DFT results

| Compound | Space group | System | observed | Functional | Remark | Result |
|---|---|---|---|---|---|---|
| B20 cobalt monogermanide | - | - | - | GGA-PBEsol | - | bulk modulus 188 GPa |
| NbMoSe4 | Cm | - | - | r2SCAN+D3(BJ) | - | volume 21.0 Å³ per atom |
| Hf4NbN5 (hafnium niobium nitride) | I4/mmm, no. 139 | - | - | revPBE | doubtful | density of states within about 0.2 eV of the Fermi level 0.333 states/eV per atom |
| Dy2Hf2O7 | Fd-3m | +1% uniaxial strain along [110] | - | GGA-PBEsol | - | largest spin moment on one atom 4.816 μB; uniaxial stress, positive in tension 2.159 GPa |
| ordered CuGa0.5Al0.5O2 | P-3m1, no. 164 | - | - | GGA-PBEsol | - | lowest optical phonon at the zone centre (negative if imaginary) 60.94 cm⁻¹; mean electronic relative permittivity 5.787 |
| rock-salt titanium(III) nitride | Fm-3m, no. 225 | +3% uniaxial deformation along [001] | unstrained TiN (Fm-3m): volume 9.49 Å³/atom (diffraction) | GFN1-xTB (tight binding) | - | volume 9.3 Å³ per atom |
| CdI2-type stannic selenide | - | - | - | vdW-DF | without LO-TO splitting | top optical phonon 224 cm⁻¹ |
| beta-MgPd3 | Pm-3m, no. 221 | - | - | GGA-PBEsol | - | density of states within about 0.2 eV of the Fermi level 0.955 states/eV per atom; shear modulus (Hill average) 47.95 GPa; Young's modulus (Hill average) 130.2 GPa; elastic constant C11 184.5 GPa; elastic constant C12 136.0 GPa; elastic constant C44 75.52 GPa |
| ordered WS0.5Se1.5 | P3m1, no. 156 | +1.5% biaxial (0001) strain at constant perpendicular cell length | - | PBE+D3(BJ) | doubtful | mean electronic relative permittivity 12.78; long-wavelength refractive index (mean over directions) 3.575 |
| V3Ag4ZnO8 (vanadium silver zinc oxide) | C2/m, no. 12 | - | - | r²SCAN | - | net moment 0.06 μB per atom |
| Cr5B3 | I4/mcm | -3.6% uniaxial strain along [001] | - | GGA-PBEsol | - | density of states within about 0.4 eV of the Fermi level 0.750 states/eV per atom |
| Ga5AlN6 (gallium aluminum nitride) | P31m, no. 157 | -1% uniaxial deformation along [11-20] | - | GGA-PBE | - | mean electron mass 0.19 electron masses |
| SiSn | P-6m2 | - | - | GGA-PBE | - | density 4.380 g/cm³; mean distance to the nearest neighbour 2.503 Å; lattice constant a 4.270 Å; lattice constant c 7.049 Å; mean distance from the Sn site to its 4 nearest neighbours 2.685 Å |
| NaLiBa2Pd2H6 | P-3m1 | - | - | revPBE | - | energy of formation -0.37 eV per atom |
| SbVN2Cl2 | - | sheet | - | DFT-LDA | - | work function 5.91 eV |
| ordered Si0.5Ge0.5 | Pm, no. 6 | -2% uniaxial deformation along [001] | Si0.5Ge0.5 (diamond-type random alloy, Fd-3m): highest zone-centre phonon 490 cm⁻¹ (film, 300 K, Raman scattering) | MACE-MPA-0 (machine-learned potential) | without LO-TO splitting | top optical phonon 411 cm⁻¹ |
| tungsten hemicarbide (W2C) | Pbcn, no. 60 | - | - | LAK | - | density of states within about 0.4 eV of the Fermi level 0.437 states/eV per atom |
| AgBa2IO6 | Fm-3m, no. 225 | - | - | GGA-PBEsol | doubtful | shear modulus (Hill average) 34.03 GPa; Young's modulus (Hill average) 91.97 GPa; elastic constant C11 143.4 GPa; elastic constant C12 82.90 GPa; elastic constant C44 36.81 GPa; Poisson's ratio (Hill average) 0.351 |
| LiAgCl2 | Pmn21 | - | - | GGA-PBE | - | hole mass (harmonic mean over directions) 1.938 m_e |
| Hf4ZrO10 | C2/m | at 2.5 GPa | - | GGA-PBEsol | - | volume 10.5 Å³ per atom |
| ZrNb5N6 | Cmmm | at 12 GPa | - | optB88-vdW | - | density of states within about 0.4 eV of the Fermi level 0.461 states/eV per atom |
| Cu2O4SiZn | P-3m1, no. 164 | - | - | SevenNet-0 (machine-learned potential) | without LO-TO splitting | top optical phonon 732 cm⁻¹ |
| InGaSe2 | - | sheet, +1.2% biaxial strain in its plane | - | GGA-PBEsol | - | lowest optical phonon at the zone centre (negative if imaginary) 43.78 cm⁻¹ |
| B2 MnNi | - | - | - | GGA-PBE | not the ground state | net moment 0.00 μB per atom |